Calculated properties

Task: estimate the PBEsol result for monoclinic WTiSn2Se8 in #12 (-1% biaxial strain in the (001) plane) (remark: doubtful: the average over energy may be far from the value at the Fermi level itself, and can even change the other way).
Answer: electronic density of states near the Fermi level (within about 0.4 eV) 0.466 states/eV per atom

Task: estimate the HSE12 result for Rh2Pt4In7Sn in Pm (+1.6% uniaxial strain along [100], other dimensions held).
Answer: electronic density of states near the Fermi level (within about 0.4 eV) 0.383 states/eV per atom

Q: What does HSE06 give for Ca3ZrTiRuO9 in Amm2?
A: The electronic density of states near the Fermi level (within about 0.4 eV) is 0.052 states/eV per atom, the DOS spin polarization near EF is -100 % and the maximum local spin moment is 1.287 Bohr magnetons.

Q: What does HSE06 give for orthorhombic Cu2ZnGeS4 (CZGeS) in #40 (-0.75% biaxial strain in the (100) plane)?
A: The electronic density of states near the Fermi level (within about 0.4 eV) is 0.158 states/eV per atom.

Task: estimate the LDA result for monoclinic MnN2Se2 in #12 (spins up-up-down).
Answer: electronic density of states near the Fermi level (within about 0.4 eV) 0.342 states/eV per atom, DOS spin polarization near EF -16.57 % and maximum local spin moment 2.615 Bohr magnetons

Task: estimate the r²SCAN+rVV10 result for trigonal Si9C7 in #156 (on the lattice of Ge9C7) (remark: doubtful: a control may not isolate what it is meant to, or may not be quite as described).
Answer: electronic density of states near the Fermi level (within about 0.4 eV) 0.164 states/eV per atom

Q: What does HSE06 give for hexagonal TiCr2AlC2 (chromium titanium aluminium carbide) in #194 (+2% uniaxial strain along [0001])?
A: The electronic density of states near the Fermi level (within about 0.4 eV) is 0.260 states/eV per atom, the DOS spin polarization near EF is 14.74 % and the maximum local spin moment is 2.171 Bohr magnetons.

Task: estimate the MS2 result for trigonal In6P3NSb2 in #156.
Answer: electronic density of states near the Fermi level (within about 0.4 eV) 0.098 states/eV per atom

Task: estimate the GAM result for CdSnAs2 in Ama2.
Answer: electronic density of states near the Fermi level (within about 0.4 eV) 0.177 states/eV per atom

Task: estimate the LDA result for Pd2CuSn in Pmmm (at 4 GPa).
Answer: electronic density of states near the Fermi level (within about 0.4 eV) 0.463 states/eV per atom

Q: What does PBEsol give for monoclinic MnPt2Ni8 in #12?
A: The electronic density of states near the Fermi level (within about 0.4 eV) is 1.419 states/eV per atom, the DOS spin polarization near EF is -26.67 % and the maximum local spin moment is 3.143 Bohr magnetons.

Q: What does PBEsol give for hexagonal HfFe6Ge6 in #191 (-2.4% biaxial strain in the (10-10) plane)?
A: The electronic density of states near the Fermi level (within about 0.4 eV) is 0.930 states/eV per atom, the DOS spin polarization near EF is -42.66 %, the maximum local spin moment is 1.283 Bohr magnetons and the half-trace of the in-plane stress tensor (compression negative) is -8.008 GPa.
Measurements on unstrained HfFe6Ge6 (P6/mmm) find an ordered moment of 1.9 μB (for Fe, powder neutron diffraction at low temperature).

Task: estimate the GFN1-xTB (tight binding) result for rhombohedral Ge2Si3C2 in #160 (at 4.5 GPa).
Answer: electronic density of states near the Fermi level (within about 0.4 eV) 0.145 states/eV per atom

Task: estimate the r²SCAN+rVV10 result for rhombohedral MoAl5 in #167.
Answer: electronic density of states near the Fermi level (within about 0.4 eV) 0.257 states/eV per atom and relative total energy (P321 phase taken as zero) 3.06 meV/atom

Task: estimate the HSE06 result for Cu6MgGe in Cmmm (Cmmm order).
Answer: electronic density of states near the Fermi level (within about 0.4 eV) 0.193 states/eV per atom

Q: What does r2SCAN give for Fe3InSn2 in P6/mmm (at 4 GPa)?
A: The electronic density of states near the Fermi level (within about 0.4 eV) is 0.401 states/eV per atom and the maximum local spin moment is 2.312 Bohr magnetons.